Simulation summary

With mBEEF, we obtain for Sn4TeSe3 [Pm-3m] a ΔH<sub>f</sub> of -0.3 eV/atom.
With rVV10, we obtain for Hf<sub>2</sub>PtSe<sub>3</sub>Te<sub>3</sub> [Cm] a ΔH<sub>f</sub> of -0.8 eV/atom.
With MACE-MPA-0 (machine-learned potential), we obtain for La<sub>2</sub>Ru<sub>2</sub>Al [C2/c] a ΔH<sub>f</sub> of -0.4 eV/atom.
Calculations on Ir<sub>5</sub>Co<sub>4</sub> [I4/mmm] with PET-OMat-S (machine-learned potential) (remark: not the ground state) yield a ΔH<sub>f</sub> of 0.1 eV/atom.
Calculations on VMo [P4/nmm] with MS-B86bl (remark: doubtful: it includes the strain energy of another functional's geometry) yield a ΔH<sub>f</sub> of -0.1 eV/atom.
Calculations on LuPo [Fm-3m] with r2SCAN+SOC (remark: doubtful: it includes the strain energy of another functional's geometry) yield a ΔH<sub>f</sub> of -0.7 eV/atom.
Calculations on Mg<sub>2</sub>Zn<sub>4</sub>Se<sub>4</sub>STe [Cm] with DFT-LDA (remark: doubtful: it includes the strain energy of another functional's geometry) yield a ΔH<sub>f</sub> of -0.8 eV/atom.
Calculations on a sheet of PtPdTe3Se [P3m1] (1 layer) with rVV10 yield a ΔH<sub>f</sub> of -0.2 eV/atom.
Calculations on La<sub>3</sub>RhZn<sub>3</sub>Ge<sub>2</sub> [P-62m] with PET-MAD-S 1.6 (machine-learned potential) yield a ΔH<sub>f</sub> of -0.7 eV/atom.
With HSE06+D3(BJ), we obtain for an ultrathin sheet of Hf<sub>2</sub>Ti<sub>2</sub>Se<sub>5</sub>Te<sub>3</sub> [Pm] (layer number N = 1) (remark: doubtful: it includes the strain energy of another functional's geometry) a ΔH<sub>f</sub> of -1.0 eV/atom.
With SevenNet-l3i5 (machine-learned potential), we obtain for WPt<sub>6</sub>Cu<sub>5</sub> [Cmmm] a ΔH<sub>f</sub> of -0.2 eV/atom.
Calculations on Al<sub>6</sub>P<sub>5</sub>As [C222] with hybrid DFT (HSE06) yield a ΔH<sub>f</sub> of -0.7 eV/atom.
Calculations on LaNi<sub>2</sub>Zn<sub>5</sub> [Immm] with DFT (PBEsol) yield a ΔH<sub>f</sub> of -0.3 eV/atom.
With r2SCAN+SOC, we obtain for Cs2PoCl2Br4 [I4/mmm] (remark: doubtful: it includes the strain energy of another functional's geometry) a ΔH<sub>f</sub> of -1.4 eV/atom.
Calculations on Ag<sub>7</sub>AuAl<sub>2</sub>Sb [Cm] with DFT (PBEsol) yield a ΔH<sub>f</sub> of -0.1 eV/atom.
With DFT-LDA, we obtain for Zr<sub>2</sub>CoNi [P2<sub>1</sub>/m] (remark: doubtful: it includes the strain energy of another functional's geometry) a ΔH<sub>f</sub> of -0.4 eV/atom.
Calculations on Hf<sub>4</sub>NbC<sub>2</sub>N<sub>3</sub> [I4mm] with optPBE-vdW (remark: doubtful: it includes the strain energy of another functional's geometry) yield a ΔH<sub>f</sub> of -1.5 eV/atom.
With SOGGA, we obtain for Au3Ag2In3 [P63/mcm] (remark: doubtful: it includes the strain energy of another functional's geometry) a ΔH<sub>f</sub> of -0.1 eV/atom.
Calculations on Ca<sub>2</sub>AsH [P4/nmm] with r2SCAN+D3(BJ) yield a ΔH<sub>f</sub> of -1.2 eV/atom.
Calculations on V<sub>5</sub>WRu<sub>4</sub> [P4/mmm] with BEEF-vdW (remark: doubtful: it includes the strain energy of another functional's geometry) yield a ΔH<sub>f</sub> of -0.2 eV/atom.
Calculations on RbCaF3 [P4/mbm] with DFT (r2SCAN) yield a ΔH<sub>f</sub> of -3.7 eV/atom.
Calculations on NbVB [I4/mmm] with rVV10+SOC yield a ΔH<sub>f</sub> of -0.5 eV/atom.
Calculations on Mo<sub>3</sub>AsP<sub>2</sub> [R32] with SCAN (remark: doubtful: it includes the strain energy of another functional's geometry) yield a ΔH<sub>f</sub> of -0.5 eV/atom.
Calculations on HfZrTiS4Se2 [Cm] with r2SCAN+D3(BJ) yield a ΔH<sub>f</sub> of -1.7 eV/atom.
With r2SCAN+D3(BJ), we obtain for ordered ZrSe<sub>1.5</sub>Te<sub>0.5</sub> [Cm] a ΔH<sub>f</sub> of -1.4 eV/atom.
Calculations on V<sub>2</sub>AlC [R3m] with mBEEF (remark: doubtful: it includes the strain energy of another functional's geometry) yield a ΔH<sub>f</sub> of -0.5 eV/atom. In the lab, V2AlC (P63/mmc) shows a formation enthalpy of -188 kJ/mol (give or take 0.037, at 298 K, from a reaction's equilibrium temperature).
Calculations on RhZn2Al6 [P-62m] with hybrid DFT (HSE06) (remark: doubtful: it includes the strain energy of another functional's geometry) yield a ΔH<sub>f</sub> of -0.3 eV/atom.
Calculations on Mg<sub>3</sub>CdZn<sub>2</sub>Te<sub>6</sub> [Cm] with hybrid DFT (HSE06) yield a ΔH<sub>f</sub> of -0.8 eV/atom.
Calculations on Ag<sub>3</sub>AuIn<sub>4</sub>O<sub>8</sub> [R-3m] with DFT (PBEsol) yield a ΔH<sub>f</sub> of -1.1 eV/atom.
With optB86b-vdW, we obtain for LaPtPdIn [P6<sub>3</sub>mc] (remark: doubtful: it includes the strain energy of another functional's geometry) a ΔH<sub>f</sub> of -0.9 eV/atom.
Calculations on Y2In2SeS5 [Cm] with rev-vdW-DF2 yield a ΔH<sub>f</sub> of -1.4 eV/atom.
With SCAN+rVV10, we obtain for Nb2TeSeS2 [Pm] (remark: doubtful: it includes the strain energy of another functional's geometry) a ΔH<sub>f</sub> of -0.9 eV/atom.